{"compound": "GeSi6C", "space_group": "P3m1, no. 156", "system": "+0.5% biaxial strain in the (0001) plane", "method": "GFN1-xTB (tight binding)", "remark": "without LO-TO splitting", "top optical phonon [cm⁻¹]": 502}
{"compound": "stannite copper cadmium tin sulfide", "space_group": "I-42m, no. 121", "method": "PET-OMAD-S (machine-learned potential)", "remark": "without LO-TO splitting", "top optical phonon [cm⁻¹]": 336}
{"compound": "ordered MgSe0.75Te0.25", "space_group": "Cm, no. 8", "system": "+1% uniaxial strain along [010]", "method": "DFT-r2SCAN", "remark": "without LO-TO splitting", "top optical phonon [cm⁻¹]": 306}
{"compound": "Li2NaPBr6", "space_group": "R-3, no. 148", "method": "DFT-r2SCAN", "remark": "without LO-TO splitting", "top optical phonon [cm⁻¹]": 336}
{"compound": "CaLi2Na2P2", "space_group": "R-3m, no. 166", "method": "SG4", "remark": "without LO-TO splitting", "top optical phonon [cm⁻¹]": 415}
{"compound": "Li6OTe2", "space_group": "Fm-3m, no. 225", "method": "SevenNet-l3i5 (machine-learned potential)", "remark": "without LO-TO splitting", "top optical phonon [cm⁻¹]": 510}
{"compound": "PdPt2Sb2", "space_group": "R-3m", "method": "HISS", "remark": "without LO-TO splitting", "top optical phonon [cm⁻¹]": 189}
{"compound": "Al2O3 (alumina)", "space_group": "Pnma, no. 62", "method": "DFT-PBEsol", "remark": "without LO-TO splitting", "top optical phonon [cm⁻¹]": 920, "experimental value": "Al2O3 (corundum, R-3c): highest zone-centre phonon = 751 cm⁻¹ (ceramic, Raman backscattering)"}
{"compound": "CsCl-type ruthenium aluminide", "system": "-1.5% biaxial strain in the (110) plane", "method": "vdW-DF3-opt2", "remark": "without LO-TO splitting", "top optical phonon [cm⁻¹]": 346}
{"compound": "CoRuTa4", "space_group": "I422, no. 97", "method": "DFT-PBEsol", "remark": "without LO-TO splitting", "top optical phonon [cm⁻¹]": 316}
{"compound": "NaTlSe2", "space_group": "R-3m", "method": "DFT-PBEsol", "remark": "without LO-TO splitting", "top optical phonon [cm⁻¹]": 161}
{"compound": "PrSeF", "space_group": "P4/nmm, no. 129", "method": "SevenNet-l3i5 (machine-learned potential)", "remark": "without LO-TO splitting", "top optical phonon [cm⁻¹]": 282}
{"compound": "Ga2ZnSiAs4", "space_group": "I-42m, no. 121", "system": "+2% biaxial strain in the (100) plane, other dimensions held", "method": "DFT-PBEsol", "remark": "without LO-TO splitting", "top optical phonon [cm⁻¹]": 360}
{"compound": "SrAg4Sb2", "space_group": "R-3m, no. 166", "method": "DFT-PBEsol", "remark": "without LO-TO splitting", "top optical phonon [cm⁻¹]": 151}
{"compound": "Rb4Sr4AsPBi2", "space_group": "I4mm, no. 107", "method": "DFT-HSE06", "remark": "without LO-TO splitting", "top optical phonon [cm⁻¹]": 187}
{"compound": "ordered Sn0.2Si0.3Ge0.5", "space_group": "R3m, no. 160", "method": "PET-OMAD-S (machine-learned potential)", "remark": "without LO-TO splitting", "top optical phonon [cm⁻¹]": 377}